Calculated properties

* MnFeCo2 [P2/m, No. 10]: r²SCAN DOS near E_F (about ±0.2 eV) 0.475 states/eV per atom, Fermi-surface average of v_F 4.499 10⁵ m/s, spin polarization around the Fermi energy -40.07 %, maximum spin magnetic moment on a single atom 3.349 μ_B
* InH2F [P4/mmm], -0.5% biaxial strain in the (001) plane: rSCAN DOS near E_F (about ±0.2 eV) 0.058 states/eV per atom
* MoAl2 [I4/mmm, No. 139]: GGA-PBEsol DOS near E_F (about ±0.2 eV) 0.906 states/eV per atom, Fermi-surface average of v_F 3.076 10⁵ m/s
* SiIn [I-4m2, No. 119]: PW91 DOS near E_F (about ±0.2 eV) 0.510 states/eV per atom, Fermi-surface average of v_F 9.963 10⁵ m/s
* Pd3TeO6 [R3, No. 146]: LDA+U DOS near E_F (about ±0.2 eV) 0.419 states/eV per atom
* CoNi4Cu5 [P-6m2, No. 187], (0001) biaxial strain, ε = -3%: AM05 DOS near E_F (about ±0.2 eV) 0.898 states/eV per atom, spin polarization around the Fermi energy -23.40 %, maximum spin magnetic moment on a single atom 1.457 μ_B
* InBSb2 [R3m, No. 160], at 3 GPa: WC DOS near E_F (about ±0.2 eV) 0.192 states/eV per atom, Fermi-surface average of v_F 4.394 10⁵ m/s
* Nb3Zr2N5 [R-3m, No. 166]: revPBE DOS near E_F (about ±0.2 eV) 0.401 states/eV per atom
* BaYAs [I4/mmm, No. 139], +2% biaxial strain parallel to (110), zero out-of-plane strain: rSCAN DOS near E_F (about ±0.2 eV) 0.927 states/eV per atom
* ZrVC2 [R-3m, No. 166]: GGA-PBEsol DOS near E_F (about ±0.2 eV) 0.439 states/eV per atom, Fermi-surface average of v_F 4.037 10⁵ m/s
* PdAg3Cu2Sn2 [Pm, No. 6], (100) biaxial strain, ε = -0.5%: GGA-PBE DOS near E_F (about ±0.2 eV) 0.298 states/eV per atom
* AuO2 [Cmcm, No. 63], (001) biaxial strain, ε = +1.5%: rev-vdW-DF2 DOS near E_F (about ±0.2 eV) 0.772 states/eV per atom
* MnFePdNi5 [P4/mmm, No. 123], +1.6% biaxial strain parallel to (100), zero out-of-plane strain: GGA-PBEsol DOS near E_F (about ±0.2 eV) 0.711 states/eV per atom, spin polarization around the Fermi energy -41.50 %, maximum spin magnetic moment on a single atom 3.515 μ_B, ⟨σ_∥⟩ (tension positive) 6.685 GPa
* TiNbN2 [P4/mmm, No. 123], uniaxial strain ε = -0.5% along [001]: GGA-PBEsol DOS near E_F (about ±0.2 eV) 0.428 states/eV per atom, Fermi-surface average of v_F 8.443 10⁵ m/s, elastic strain energy 0.649 meV atom⁻¹, uniaxial stress (+ tensile, − compressive) -3.527 GPa
* NbTa2CN2 [P-6m2, No. 187]: AM05 DOS near E_F (about ±0.2 eV) 0.391 states/eV per atom
* MgAg2 [Immm, No. 71], [001] axis strained by -2.25%, remaining dimensions unchanged: r²SCAN DOS near E_F (about ±0.2 eV) 0.278 states/eV per atom, Fermi-surface average of v_F 13.06 10⁵ m/s, elastic strain energy 3.856 meV atom⁻¹, uniaxial stress (+ tensile, − compressive) -3.236 GPa
* Ta2Nb3P5 [Immm, No. 71]: LAK DOS near E_F (about ±0.2 eV) 0.610 states/eV per atom
* CrMoN2 [P-3m1], -0.75% biaxial strain in the (11-20) plane: GGA-PBE (remark: doubtful) DOS near E_F (about ±0.2 eV) 0.673 states/eV per atom, Fermi-surface average of v_F 4.389 10⁵ m/s, elastic strain energy 2.518 meV atom⁻¹, ⟨σ_∥⟩ (tension positive) -5.824 GPa
* 4H-Au [P63/mmc], -0.75% uniaxial strain along [0001]: PW91 (remark: doubtful: the k-mesh, or the interpolation on it, may be too coarse) DOS near E_F (about ±0.2 eV) 0.293 states/eV per atom
* Nb6AlAs [Pm-3, No. 200]: WC DOS near E_F (about ±0.2 eV) 1.223 states/eV per atom
* HfZrBi2Br2, free-standing 2D crystal: RPBE DOS near E_F (about ±0.2 eV) 0.517 states/eV per atom
* LiMgGa2Ge2 [P3m1, No. 156]: LDA DOS near E_F (about ±0.2 eV) 0.292 states/eV per atom
* PbSi5 [P3m1, No. 156], uniaxial strain ε = +1.2% along [0001]: GGA-PBEsol DOS near E_F (about ±0.2 eV) 0.174 states/eV per atom, elastic strain energy 1.315 meV atom⁻¹, uniaxial stress (+ tensile, − compressive) 1.422 GPa
* HfNbCN [P3m1], on the lattice of VNbCN: GGA-PBE DOS near E_F (about ±0.2 eV) 0.182 states/eV per atom, Fermi-surface average of v_F 5.208 10⁵ m/s, Drude plasma energy ħω_p averaged over directions 3.916 eV, basal-plane Drude plasma energy ħω_p 3.390 eV, c-axis Drude plasma frequency 4.797 eV, orientationally averaged ρλ figure of merit 19.94 10⁻¹⁶ Ω m²
* TaTe2 [P63/mmc]: LDA DOS near E_F (about ±0.2 eV) 0.750 states/eV per atom
* Mn6Cd2CN [P4/mmm, No. 123]: PW91 DOS near E_F (about ±0.2 eV) 0.737 states/eV per atom, spin polarization around the Fermi energy -21.86 %, maximum spin magnetic moment on a single atom 3.031 μ_B
* CrFe3Tl2Se4 [P-4m2, No. 115]: rev-vdW-DF2 DOS near E_F (about ±0.2 eV) 0.704 states/eV per atom, spin polarization around the Fermi energy 9.36 %, maximum spin magnetic moment on a single atom 1.540 μ_B
* HfRh3 [Pm-3m], at 10 GPa: rSCAN DOS near E_F (about ±0.2 eV) 0.750 states/eV per atom, Fermi-surface average of v_F 4.927 10⁵ m/s
* Zr2MoRu3Si3 [Amm2, No. 38], uniaxial strain ε = -1% along [100]: GGA-PBE DOS near E_F (about ±0.2 eV) 0.588 states/eV per atom
* BaY2CoO5 [Immm]: GGA-PBEsol DOS near E_F (about ±0.2 eV) 0.191 states/eV per atom, spin polarization around the Fermi energy -42.11 %, maximum spin magnetic moment on a single atom 1.928 μ_B
* SrFeO2 [P4/mmm], on the lattice of CaFeO2: r²SCAN DOS near E_F (about ±0.2 eV) 0.325 states/eV per atom, Fermi-surface average of v_F 3.549 10⁵ m/s, spin polarization around the Fermi energy -67.76 %, maximum spin magnetic moment on a single atom 3.316 μ_B; vs observed: unstrained SrFeO2 (P4/mmm): ordered moment 3.6 μB (for Fe, 10 K, neutron powder diffraction)
* AlB2-type ScB2 [P6/mmm]: GGA-PBEsol DOS near E_F (about ±0.2 eV) 0.307 states/eV per atom, Fermi-surface average of v_F 6.080 10⁵ m/s, Drude plasma energy ħω_p averaged over directions 5.691 eV, basal-plane Drude plasma energy ħω_p 5.823 eV, c-axis Drude plasma frequency 5.416 eV, orientationally averaged ρλ figure of merit 9.598 10⁻¹⁶ Ω m²